Simulation summary

compound & symmetry & case & method & result & observed \\
\hline
LiRuCl6 & P-1 & - & DFT (r2SCAN) & bulk modulus B 19 GPa & - \\
wurtzite CdSe & P63mc & ε_biax = +0.8% in the (11-20) plane & PET-OMAD-S (machine-learned potential) & strain energy per atom 0.721 meV atom⁻¹; average in-plane stress (tensile positive) 0.532 GPa & - \\
MgYSc2O & P4/mmm & - & vdW-DF-cx & density of states within about 0.2 eV of the Fermi energy 0.669 states/eV per atom & - \\
MgZnO2 & P3m1 & - & DFT-LDA & calculated minimum direct band gap 1.581 eV & MgZnO2 (alloy, P63mc): band gap = 4.5 eV (film) \\